First-principles data

compound, symmetry, case, theory, remark, result, observed
Cs2PbSeSO8, "R3m, no. 160", -, HISS, -, theoretical band gap 6.2 eV, -
ZrHf2O6, "Cm, no. 8", -, MACE-MPA-0 (machine-learned potential), -, lowest optical phonon at the zone centre (negative if imaginary) -94.93 cm⁻¹, -
TaPt5, "Cmmm, no. 65", at p = 8 GPa, hybrid DFT (HSE06), -, theoretical band gap 0.0 eV, -
BaVZnF6, P312, -, DFT-PBEsol, -, mean electron mass 0.56 electron masses, -
Th2P2Se, "P-3m1, no. 164", -, DFT-PBEsol, -, volume 25 Å³ per atom, -
ZrSnSe2Te2, Pm, -, BEEF-vdW, -, density of states within about 0.4 eV of the Fermi level 0.315 states/eV per atom, -
La4Se3O4, Amm2, -0.8% biaxial strain in the (010) plane, AM05, -, volume 20 Å³ per atom, "unstrained La4Se3O4 (Amm2): volume 21.02 Å³/atom (298 K, diffraction)"
Cs5AuO2Se, P4/mmm, -, DFT-PBEsol, doubtful, mean electron mass 0.95 electron masses, -
BaZn2AgSi, "I4mm, no. 107", -, DFT (r2SCAN), -, density 6.190 g/cm³; mean distance to the nearest neighbour 2.752 Å; lattice constant a 4.391 Å; lattice constant c 11.24 Å; mean distance from the Zn site to its 4 nearest neighbours 2.629 Å, -
MgAlAsO, "Pca21, no. 29", -, DFT (r2SCAN), -, static permittivity 11, -
In3Sb2, "P-3m1, no. 164", -, r2SCAN+SOC, -, volume 31 Å³ per atom, -
AgInSTe, "Cc, no. 9", -, hybrid DFT (HSE06), -, lattice constant a 8.792 Å; lattice constant b 8.811 Å; lattice constant c 7.359 Å; density 5.446 g/cm³; mean distance to the nearest neighbour 2.588 Å; β of the conventional cell 125.1 °, -
LaTaO4, "I41/a, no. 88", -, hybrid DFT (HSE06), -, lattice constant a 5.403 Å; lattice constant c 11.61 Å; density 7.526 g/cm³; mean distance to the nearest neighbour 1.972 Å; shortest distance from Ta to its first shell of neighbours 1.865 Å; longest distance from Ta to its first shell of neighbours 1.865 Å, -
BaRaCaWO6, "F-43m, no. 216", -, PBEsol+D3(BJ), -, energy of formation -2.9 eV per atom, -
LiBSe2, I-42d, -, DFT-PBEsol, -, lowest optical phonon at the zone centre (negative if imaginary) 86.06 cm⁻¹; mean electronic relative permittivity 6.391; long-wavelength refractive index (mean over directions) 2.528; birefringence (extraordinary less ordinary index) 0.009, -
hexagonal Ti3Sn, -, -, MACE-MPA-0 (machine-learned potential), -, energy of formation -0.3 eV per atom, -
Lu3ScSe3O4, "Amm2, no. 38", -, r2SCAN+D3(BJ)-ATM, "doubtful: the k-mesh, or the interpolation on it, may be too coarse", mean electronic relative permittivity 16.36, -
Ca2SnSb2, "Immm, no. 71", -, DFT-PBEsol, -, volume 28 Å³ per atom, -
CaHfCu2, "P4/mmm, no. 123", -, hybrid DFT (HSE06), -, volume 20 Å³ per atom, -
InGa3As2P2, Amm2, -, DFT (r2SCAN), -, energy of formation -0.4 eV per atom, -
CsRbK2OI2, "I4mm, no. 107", -, hybrid DFT (HSE06), -, theoretical smallest direct gap 2.491 eV, -
Au3TaTe4, "P-43m, no. 215", -, DFT-PBEsol, without LO-TO splitting, top optical phonon 191 cm⁻¹, -
MgHfCu4, "F-43m, no. 216", -, SCAN, -, energy of formation -0.2 eV per atom, -
Hf2TiSiO8, "I-4m2, no. 119", at p = 3 GPa, DFT (r2SCAN), -, lattice constant a 6.642 Å; lattice constant c 6.154 Å; density 6.861 g/cm³; mean distance to the nearest neighbour 1.772 Å; shortest distance from Ti to its first shell of neighbours 1.781 Å; longest distance from Ti to its first shell of neighbours 1.781 Å, -
SrGa2, P63/mmc, -, DFT-PBEsol, -, resistivity from phonons at 300 K (along c) 72.42 μΩ cm; electron-phonon coupling constant λ 0.226; electrons' mean free path at 300 K 12.64 nm, -
GaAl2Sb3, "Cmc21, no. 36", -, DFT (LDA), doubtful: it includes the strain energy of another functional's geometry, energy of formation -0.1 eV per atom, -
YInSb2S8, "C2/m, no. 12", -, HSE06+D3(BJ), -, mean electron mass 0.49 electron masses, -
Nb2Mo2CN3, "P3m1, no. 156", -, PET-MAD-S 1.6 (machine-learned potential), -, energy of formation -0.7 eV per atom, -
RbBe2F5, "C2, no. 5", sheared by +6.75% between the [001] and [010] axes, DFT-PBEsol, -, energy relative to the unstrained cell 2.439 meV/atom; shear stress 0.825 GPa, -
Rb2Li2ThO4, "C2/m, no. 12", biaxially strained by +0.75% in the (010) plane, DFT (r2SCAN), -, static permittivity 13, -
K2MgC2O6, "R-3m, no. 166", -, DFT-PBEsol, -, volume 12 Å³ per atom, -
Ta2VPd9, "P-3m1, no. 164", -, DFT-PBEsol, -, energy of formation -0.4 eV per atom, -